## NbScSi₂ (space group Pmc2₁), (001) plane strained biaxially by -1%
DFT (PBE) results
length of lattice vector a: 3.693 angstrom
unit-cell parameter b: 5.132 angstrom
c: 6.846 angstrom
calculated density: 4.968 g/cm3
nearest-neighbor distance averaged over all atoms: 2.533 angstrom
shortest Si–neighbor distance in the first coordination shell: 2.412 angstrom

## Mo₂N₃V (space group P6̄m2), (112̄0) plane strained biaxially by +2.4%
DFT (PBEsol) results
length of lattice vector a: 2.838 angstrom
c: 16.95 angstrom
calculated density: 8.164 g/cm3
nearest-neighbor distance averaged over all atoms: 2.133 angstrom
shortest Mo–neighbor distance in the first coordination shell: 2.167 angstrom
longest Mo bond length in the first coordination shell: 2.197 angstrom

## Li2TaVO6 (space group R3)
DFT (PBE) results
length of lattice vector a: 5.105 angstrom
c: 13.70 angstrom
calculated density: 5.506 g/cm3
nearest-neighbor distance averaged over all atoms: 1.865 angstrom
shortest Ta–neighbor distance in the first coordination shell: 1.880 angstrom
longest Ta bond length in the first coordination shell: 1.880 angstrom

## O₃ScY (space group P6₃/mmc)
DFT (PBEsol) results
length of lattice vector a: 3.550 angstrom
c: 12.20 angstrom
calculated density: 4.535 g/cm3
nearest-neighbor distance averaged over all atoms: 2.096 angstrom
expt.: O3ScY (perovskite, Pnma): density = 4.931 g/cm³ (from unit-cell volume)

## PtNiGe (space group I-4m2), -1.5% biaxial strain in the (001) plane
DFT (PBE) results
length of lattice vector a: 3.811 angstrom
c: 6.353 angstrom
calculated density: 11.75 g/cm3
nearest-neighbor distance averaged over all atoms: 2.480 angstrom
shortest Ge–neighbor distance in the first coordination shell: 2.480 angstrom
longest Ge bond length in the first coordination shell: 2.480 angstrom

## Cu₂FeSe₄Sn (space group Fmm2), (100) plane strained biaxially by -2.4%
DFT (PBE) results
length of lattice vector a: 8.322 angstrom
unit-cell parameter b: 7.960 angstrom
c: 11.08 angstrom
calculated density: 5.590 g/cm3
nearest-neighbor distance averaged over all atoms: 2.427 angstrom
shortest Se–neighbor distance in the first coordination shell: 2.389 angstrom
expt.: unstrained Cu2FeSe4Sn (tetragonal, I-42m): density = 5.59 g/cm³ (X-ray density)

## Se₂Zr (space group P4₂/nmc)
DFT (PBEsol) results
length of lattice vector a: 4.591 angstrom
c: 6.613 angstrom
calculated density: 5.936 g/cm3
nearest-neighbor distance averaged over all atoms: 2.672 angstrom
expt.: Se2Zr (hexagonal, P-3m1): density = 5.48 g/cm³

## ordered NbAs₀.₂₅P₀.₇₅ (space group C2), (001) plane strained biaxially by +2.4%
r2SCAN meta-GGA results
length of lattice vector a: 4.878 angstrom
unit-cell parameter b: 11.79 angstrom
c: 4.715 angstrom
calculated density: 6.606 g/cm3
nearest-neighbor distance averaged over all atoms: 2.550 angstrom
shortest Nb–neighbor distance in the first coordination shell: 2.534 angstrom

## ScZnAlO4 (space group R3m), -1% biaxial strain in the (0001) plane
DFT (PBEsol) results
length of lattice vector a: 3.186 angstrom
c: 25.49 angstrom
calculated density: 4.476 g/cm3
nearest-neighbor distance averaged over all atoms: 1.922 angstrom
shortest Zn–neighbor distance in the first coordination shell: 1.948 angstrom
longest Zn bond length in the first coordination shell: 1.969 angstrom

## Al₂Cu (space group P3̄m1), uniaxial strain ε = +0.5% along [11̄00]
DFT (PBEsol) results
length of lattice vector a: 2.858 angstrom
c: 6.158 angstrom
calculated density: 4.495 g/cm3
nearest-neighbor distance averaged over all atoms: 2.547 angstrom
shortest Cu–neighbor distance in the first coordination shell: 2.547 angstrom
longest Cu bond length in the first coordination shell: 2.858 angstrom
expt.: unstrained Al2Cu (θ, I4/mcm): density = 4.36 g/cm³

## CdZnTe2 (space group P3m1), -1% biaxial strain in the (0001) plane
r2SCAN meta-GGA results
length of lattice vector a: 4.415 angstrom
c: 7.440 angstrom
calculated density: 5.725 g/cm3
nearest-neighbor distance averaged over all atoms: 2.692 angstrom
shortest Te–neighbor distance in the first coordination shell: 2.649 angstrom
longest Te bond length in the first coordination shell: 2.822 angstrom

## KScHf2O6 (space group Amm2)
r2SCAN meta-GGA results
length of lattice vector a: 8.135 angstrom
unit-cell parameter b: 5.660 angstrom
c: 5.919 angstrom
calculated density: 6.544 g/cm3
nearest-neighbor distance averaged over all atoms: 2.085 angstrom
shortest O–neighbor distance in the first coordination shell: 1.967 angstrom

## CNb₂ (space group P3̄m1), (0001) plane strained biaxially by -0.5%
DFT (PBEsol) results
length of lattice vector a: 3.095 angstrom
c: 4.962 angstrom
calculated density: 7.982 g/cm3
nearest-neighbor distance averaged over all atoms: 2.176 angstrom
shortest C–neighbor distance in the first coordination shell: 2.176 angstrom
longest C bond length in the first coordination shell: 2.176 angstrom
expt.: unstrained CNb2 (Mo2C type, P-3m1): a = 3.122, c = 4.964 Å, density = 7.85 g/cm³ (x-ray)

## Hg₂S₇SeZn₆ (space group P3m1), (112̄0) plane strained biaxially by -2%
DFT (PBE) results
length of lattice vector a: 3.913 angstrom
c: 25.63 angstrom
calculated density: 5.256 g/cm3
nearest-neighbor distance averaged over all atoms: 2.365 angstrom
shortest S–neighbor distance in the first coordination shell: 2.322 angstrom
longest S bond length in the first coordination shell: 2.540 angstrom

## double perovskite Ca2FeOsO6 (space group P21/c)
PBE+U results
length of lattice vector a: 5.415 angstrom
unit-cell parameter b: 5.583 angstrom
c: 9.439 angstrom
conventional unit-cell parameter β: 125.0 °
expt.: a = 5.393, b = 5.508 Å (on the paper's own axes)

## rhombohedral O₃V₂, (0001) plane strained biaxially by -0.75%
DFT (PBEsol) results
length of lattice vector a: 4.745 angstrom
c: 14.35 angstrom
calculated density: 5.339 g/cm3
nearest-neighbor distance averaged over all atoms: 1.945 angstrom
shortest O–neighbor distance in the first coordination shell: 1.945 angstrom
longest O bond length in the first coordination shell: 2.011 angstrom
expt.: unstrained O3V2 (corundum, R-3c): a = 4.951 Å; unstrained O3V2 (karelianite, R-3c): density = 5.0216 g/cm³ (X-ray density)